First-principles data

At the PBE+D3(BJ) level, AlInO₃ (R3c, No. 161) ((0001)-plane biaxial strain: +1.6%) shows a calculated direct band gap of 2.342 eV.

According to PBE+U, Li₈WO₆ (R3̄, No. 148) (remark: doubtful) has a density of states within about 0.4 eV of the Fermi energy of 0.448 states/eV per atom.

At the PBE level, SrBaRu₂O₆ (Fm3̄m, No. 225) (at 2 GPa) shows a density of states within about 0.2 eV of the Fermi energy of 0.499 states/eV per atom, a spin polarization near the Fermi level of 3.58 % and a maximum site-projected spin moment of 1.175 μ_B.

At the PBEsol level, Cu2PbGeS4 (I-4) (remark: doubtful) shows a low-frequency dielectric constant of 15.1.

At the r2SCAN level, LiPd (R3̄m, No. 166) (remark: doubtful: it includes the strain energy of another functional's geometry) shows a ΔE relative to P6̄m2 of 2.19 meV/atom.

Measurements on Ag2Se (P212121) find a volume of 19.86 Å³/atom (290 K, diffraction). At the SevenNet-0 (machine-learned potential) level, Ag₂Se (Cmcm, No. 63) (initial space group Cmcm) shows a V/N of 24.2 Å³ per atom.

As measured, YTaO4 (C2/c) has a highest zone-centre phonon of 825 cm⁻¹ (powder, Raman at room temperature). According to PBEsol, YTaO₄ (P4̄m2, No. 115) (remark: without LO-TO splitting) has a highest Γ-point phonon frequency of 664 cm-1.

At the PBE level, CsCl-type TiRu (at 10 GPa) shows a density of states within about 0.2 eV of the Fermi energy of 0.256 states/eV per atom and an average vF of 7.604 10⁵ m/s.